Formula; Symmetry; System; Method; Remark; Calculated band gap [eV]; observed
TlSbSe2; R-3m; -; r2SCAN meta-GGA; -; 0.06; TlSbSe2 (monoclinic, P21): band gap 0.82 eV (single crystal)
Nb4W5Sn; P4/mmm; no spin; r2SCAN meta-GGA; -; 0.00; -
SrCaSi; Pnma; -; HSE06 hybrid DFT; -; 0.86; -
PSBr; P21/c; -; HSE06 hybrid DFT; -; 3.25; -
cubic lanthanum gallium oxide; -; -; HSE06 hybrid DFT; -; 4.74; LaGaO3 (orthorhombic perovskite, Pnma): band gap 4.4 eV
MgNb2O6 (magnesium metaniobate); R3; -; r²SCAN+rVV10; -; 3.89; MgNb2O6 (Pbcn): optical gap 4.2 eV (single crystal, 15 K, optical absorption edge)
YSeF (yttrium selenide fluoride); P63/mmc; -; r2SCAN meta-GGA; -; 2.25; -
LuI3 (lutetium triiodide); P63/mmc; -; HSE06 hybrid DFT; -; 2.97; LuI3 (R-3): band gap 4.2 eV
Na2BaSnS4; I-42m; -; HSE06 hybrid DFT; -; 3.61; Na2BaSnS4 (I-42d): band gap 3.27 eV (powder)
BaTb2ZnO5; Pnma; -; HSE06 hybrid DFT; 4f levels left out; 4.63; -
CaMn2Sb2; P-3m1; -; HSE06 hybrid DFT; -; 0.87; -
Cd(SeCN)2; P21/c; -; r2SCAN meta-GGA; -; 3.38; -